Ge3HfO8 (Immm), +1.5% uniaxial deformation along [010]; HSE06@PBE; theoretical band gap: 3.29 eV
AgInAsI (R3m); SevenNet-l3i5 (machine-learned potential); bulk modulus B: 32 GPa
ReTiS2Se2 (P3m1); DFT (LDA); density of states N(E) averaged over approximately E_F ± 0.2 eV: 0.859 states/eV per atom; spin polarization near the Fermi level: 33.50 %; maximum local spin moment: 0.485 μ_B
RuCuGa2 (P4/mmm), at 6 GPa; DFT-r2SCAN; density of states N(E) averaged over approximately E_F ± 0.2 eV: 0.287 states/eV per atom; Fermi-surface average of v_F: 6.754 10⁵ m/s
Sr2PdZnO4 (P4/mmm); DFT-PBEsol; enthalpy of formation: -1.71 eV per atom
Er4Ni7Ge6 (Im-3m); DFT-PBE; enthalpy of formation: -0.66 eV per atom
Fe6Co6PtNi (P4mm), at 8 GPa; DFT (LDA); density of states N(E) averaged over approximately E_F ± 0.4 eV: 1.004 states/eV per atom; spin polarization near the Fermi level: -56.24 %; maximum local spin moment: 2.663 μ_B
spinel MgRh2O4; B3LYP; theoretical band gap: 3.44 eV
MnSiF6 (P4/mmm), on the lattice of MgSiF6; DFT (LDA); theoretical band gap: 0.00 eV
LaYAl2O6 (Imm2); MACE-MPA-0 (machine-learned potential) (remark: without LO-TO splitting); maximum zone-center phonon frequency (no LO-TO splitting): 725 1/cm
Ca3Ga (Fm-3m); DFT-PBEsol; lowest optical phonon frequency at Γ (imaginary shown as negative): 78.17 1/cm
bütschliite K2CaC2O6, (0001) in-plane biaxial strain of +3%; PBE+D4 (remark: doubtful); orientationally averaged effective hole mass (harmonic average): 2.510 m₀
Sr2TiIrO6 (P4/mbm); MACE-MPA-0 (machine-learned potential); enthalpy of formation: -2.53 eV per atom
CdO, 2D slab, at the lattice parameters of SnO; DFT-HSE06; E_vac − E_VBM: 6.18 eV
BaMn2Bi2 (I4/mmm), (100) in-plane biaxial strain of +2.4%; DFT-PBE; magnetization M: 0.00 μB per atom
ordered Hf0.5Ti0.5O2 (C2), (001) in-plane biaxial strain of +1%; DFT-PBEsol; strain energy: 1.640 meV atom⁻¹; mean in-plane stress (negative in compression): 2.192 GPa
ordered Cd0.25Zn0.75O (P3m1), (0001) in-plane biaxial strain of -1.5%; MACE-MPA-0 (machine-learned potential); cell volume per atom: 13.2 Å³ per atom
MgO (Fm-3m), (111) in-plane biaxial strain of +0.8%; DFT-PBE (remark: without LO-TO splitting); maximum zone-center phonon frequency (no LO-TO splitting): 360 1/cm [experiment: unstrained MgO (rocksalt, Fm-3m): highest zone-centre phonon 396 cm⁻¹ (single crystal, 300 K, infrared spectroscopic ellipsometry)]
MnSe (I-4m2), (110) in-plane biaxial strain of -2%; SCAN; magnetization M: 0.00 μB per atom
Li2GeS3 (Cc); DFT-PBEsol; cell volume per atom: 19.9 Å³ per atom
RuPdNi2Ge4 (Pm); DFT-PBEsol; density of states N(E) averaged over approximately E_F ± 0.2 eV: 0.330 states/eV per atom
RuAl2 (Pmmn); MS2; theoretical band gap: 0.00 eV [experiment: RuAl2 (Fddd): band gap 0.3 eV (polycrystal, 95% dense, Arrhenius fit of resistivity above 500 K)]
Sc2GaAlO6 (P-6m2); DFT (LDA); effective mass of electrons: 0.58 m₀
BePbSTe (R3m); LDA (VWN) (remark: doubtful); density of states N(E) averaged over approximately E_F ± 0.2 eV: 0.261 states/eV per atom
In2Ga2SeTe3 (Fmm2); MACE-MPA-0 (machine-learned potential); cell volume per atom: 30.5 Å³ per atom
PbBr2 (R-3m), initially R-3m, polymorph 2; AM05 (remark: doubtful: it includes the strain energy of another functional's geometry); total energy with respect to the R-3m structure (form 1): 1.14 meV atom⁻¹
FePt (R-3m), (0001)-layered antiferromagnetic order; DFT-PBEsol; density of states N(E) averaged over approximately E_F ± 0.4 eV: 1.035 states/eV per atom; maximum local spin moment: 2.742 μ_B; E − E_FM (reference started ferromagnetic): -2.21 meV per Fe atom [experiment: FePt (CuAuI type, P4/mmm): ordered moment 2.8 μB (for Fe, 300 K, atomically ordered)]
ordered Hf0.125Ti0.875Si (Pm), (001) in-plane biaxial strain of -4.5%; rev-vdW-DF2; theoretical band gap: 0.00 eV
4H-ZnSe, +3.6% biaxial strain in (0001), no Poisson relaxation; GLLB-SC; theoretical E_g^dir: 1.926 eV [experiment: unstrained ZnSe (zincblende, F-43m): band gap 2.67 eV]
WCrO6 (Cmm2), at the lattice parameters of WMoO6; DFT-PBE (remark: doubtful); average nearest-neighbour interatomic distance: 1.712 Å; mean bond length between the Cr site and its 3 nearest neighbours: 1.639 Å
ReSTe (P63mc); DFT (LDA); bulk modulus B: 70 GPa
MgAg3 (P63/mmc); DFT-PBEsol (remark: without LO-TO splitting); maximum zone-center phonon frequency (no LO-TO splitting): 238 1/cm